First-principles data

At the r2SCAN+rVV10 level, Ti2ZrMoSe8 (No. 10) (remark: doubtful) shows an average volume per atom of 22.9 Å³ per atom.

According to DFT (r2SCAN), Ti3RuZn2 (I4/mmm) (I4/mmm order with 56% unlike pairs) has an average volume per atom of 15.0 Å³ per atom.

At the DFT (r2SCAN) level, Na5HF4 (No. 12) shows an average volume per atom of 12.2 Å³ per atom.

At the DFT (PBEsol) level, As4GeS8 (No. 216) (P = 3 GPa) shows an average volume per atom of 20.7 Å³ per atom.

According to r2SCAN+D3(BJ), AlSe2 (P-3m1) has an average volume per atom of 20.6 Å³ per atom.

According to MACE-MPA-0 (machine-learned potential), VMoN2 (No. 51) has an average volume per atom of 9.5 Å³ per atom.

According to DFT (r2SCAN), K2O (potassium monoxide) (No. 136) has an average volume per atom of 25.7 Å³ per atom. When K2O (Fm-3m) is measured, the volume is 22.22 Å³/atom (diffraction).

According to hybrid DFT (HSE06), CaSbO3 (No. 12) has an average volume per atom of 13.5 Å³ per atom.

At the PET-OMat-S (machine-learned potential) level, FeAg3F7 (No. 65) shows an average volume per atom of 14.9 Å³ per atom.

According to N12, Mg5NiIn (No. 123) (biaxially strained by +1.5% in the (001) plane) has an average volume per atom of 20.2 Å³ per atom.

At the BLYP level, ZnPo (P63mc) shows an average volume per atom of 35.3 Å³ per atom. Experimentally, ZnPo (F-43m) has a volume of 31.39 Å³/atom (diffraction).

At the hybrid DFT (HSE06) level, VN4 (No. 2) (remark: not the ground state; doubtful) shows an average volume per atom of 8.9 Å³ per atom.

According to DFT (r2SCAN), NaLiZnS2 (No. 156) (biaxially strained by +1.5% in the (0001) plane) has an average volume per atom of 18.6 Å³ per atom.

At the DFT (PBEsol) level, InGa2Sc3N6 (No. 38) shows an average volume per atom of 12.7 Å³ per atom.

According to hybrid DFT (HSE06), Cd2Hg4Se3Te3 (No. 156) has an average volume per atom of 32.3 Å³ per atom.

According to HISS+SOC, Ti6Ge2Si (No. 189) has an average volume per atom of 15.7 Å³ per atom.

At the rev-vdW-DF2 level, Hf2TiPtSe8 (No. 10) (P = 2 GPa) shows an average volume per atom of 22.0 Å³ per atom.

At the hybrid DFT (HSE06) level, In2AlGaP2As2 (No. 46) shows an average volume per atom of 24.2 Å³ per atom.

At the DFT (PBEsol) level, Rb2Pt3S4 (No. 69) (biaxially strained by -1% in the (001) plane) shows an average volume per atom of 24.4 Å³ per atom. Measurements on unstrained Rb2Pt3S4 (Fmmm) find a volume of 25.59 Å³/atom (diffraction).

According to DFT (r2SCAN), SrCaPt6Ga4 (No. 191) has an average volume per atom of 18.1 Å³ per atom.

At the MACE-MPA-0 (machine-learned potential) level, CoAgCuAl (Pmmm) shows an average volume per atom of 13.5 Å³ per atom.

According to DFT (r2SCAN), AgGaSe2 (silver gallium diselenide) (No. 115) has an average volume per atom of 24.8 Å³ per atom. In experiments on AgGaSe2 (I-42d), the volume is 24.42 Å³/atom (diffraction).

According to DFT (r2SCAN), CsBrF6 (caesium hexafluorobromate) (No. 166) has an average volume per atom of 18.4 Å³ per atom. In the lab, CsBrF6 (R-3) shows a volume of 17.48 Å³/atom (diffraction).

At the DFT (PBEsol) level, In8Ga3 (No. 12) shows an average volume per atom of 23.2 Å³ per atom.